First-principles data

- pyrite-type SiAs₂: r2SCAN0 formation energy 0.0 eV/atom; vs experiment: SiAs2 (Pbam): formation enthalpy = -11.1 kJ/mol, or -0.03835 eV/atom (298 K, direct synthesis drop calorimetry)
- YNiSb (space group F-43m): PBE lattice constant a 6.363 Å; vs experiment: a = 6.312 Å (diffraction)
- Nb₃Br₈ (space group R-3m): MS2 (remark: without LO-TO splitting) highest zone-center phonon frequency 307 cm-1; vs experiment: highest zone-centre phonon = 310 cm⁻¹ (300 K, polarized Raman scattering)
- ReCl₃ (space group R-3m): vdW-DF2 lattice constant a 10.704 Å, lattice constant c 19.952 Å; vs experiment: a = 10.33, c = 20.36 Å (single crystal, high-temperature form, hexagonal axes, X-ray diffraction)
- Ba(IO3)2·H2O (space group C2/c): HSE06, corrected for spin-orbit coupling theoretical band gap 5.3 eV
- chalcopyrite ZnSnP₂: rev-vdW-DF2 bulk modulus 67 GPa; vs experiment: bulk modulus = 69.4 GPa (chalcopyrite, 298 K)
- ZrS₃ (space group P2₁/m): r2SCAN+D4 (remark: the highest polar mode's) TO phonon at Γ 537 cm⁻¹
- Ruddlesden-Popper Ba₂ZrS₄: B3LYP theoretical band gap 1.9 eV
- Mo (space group Im-3m): vdW-DF2 elastic constant C33 400 GPa, elastic constant C44 88.5 GPa, elastic constant C66 88.5 GPa; vs experiment: C44 = 107 GPa (bcc (A2))
- CsCl-type CsBr, based on the r²SCAN-rVV10 crystal structure: HISS theoretical least direct gap 6.30 eV; vs experiment: band gap = 7.3 eV (CsCl type, mostly low-temperature values)
- L21 Mn₂VGa: B3LYP net magnetic moment 1.3 μB/atom; vs experiment: saturation moment per atom = 0.47 μB (polycrystal, 5 K, magnetometry)
- In (space group I4/mmm): HSE06 volume 27 Å³/atom; vs experiment: volume = 26.02 Å³/atom (diffraction)
- rock-salt VN (space group Fm-3m): PBEsol formation energy -1.2 eV/atom; vs experiment: formation enthalpy = -217.1 kJ/mol (cubic, 298 K)
- NaInO₂ (space group R-3m): BLYP formation energy -1.7 eV/atom
- L21 Pd₂TiIn: HSE06 lattice constant a 6.406 Å; vs experiment: a = 6.365 Å
- CdCl2-type NiCl₂: LDA (remark: of the electrons alone, at long wavelengths) refractive index 2.77, birefringence 0.320